Formula  Symmetry  System  Method  Remark  Highest zone-center phonon frequency [cm-1]  expt.
Sc4Ag2NiAl  R-3m, #166  -  PBEsol  without LO-TO splitting  282  -
In6AsSb5  Pmm2, #25  -  PET-OMat-S (machine-learned potential)  without LO-TO splitting  193  -
HfPt2  I4/mmm  -  PET-OMAD-S (machine-learned potential)  without LO-TO splitting  155  -
NaRuFeP2  I-4m2  -  PET-OMat-S (machine-learned potential)  without LO-TO splitting  413  -
Cr7Ni  Im-3m, #229  -  PBEsol  doubtful; without LO-TO splitting  347  -
CO2 (carbon dioxide)  P4_2/mnm, #136  pressure: 4 GPa  r2SCAN+rVV10  without LO-TO splitting  2374  CO2 (alpha-CO2 (cubic), Pa-3): highest zone-centre phonon 2344 cm⁻¹ (film, 65 K, infrared transmission spectroscopy)
CoPt3  I4/mmm  -  PET-OMat-S (machine-learned potential)  without LO-TO splitting  186  -
C6H10BrNPbS2  P-1, #2  -  PET-OMAD-S+D3(BJ) (machine-learned potential)  without LO-TO splitting  3018  -
InYAl2N4  P3m1  -  MACE-MPA-0 (machine-learned potential)  without LO-TO splitting  729  -
C2N2Te3  Pnma, #62  -  LDA  without LO-TO splitting  2117  -
C9H10P2  P21  -  rVV10  without LO-TO splitting  3130  -
SrAl2S4  I422  -  vdW-DF2  without LO-TO splitting  484  -
Ti6CO2  P-31m, #162  -  PET-MAD-S 1.6 (machine-learned potential)  without LO-TO splitting  584  -
Tl3GaAlSb5  Imm2  -  PET-MAD-S 1.6 (machine-learned potential)  without LO-TO splitting  308  -
FeGaZn  Pmmm  -  MACE-MPA-0 (machine-learned potential)  without LO-TO splitting  283  -
InAl2GaSb3As  Pm, #6  -  PET-OMat-S (machine-learned potential)  without LO-TO splitting  321  -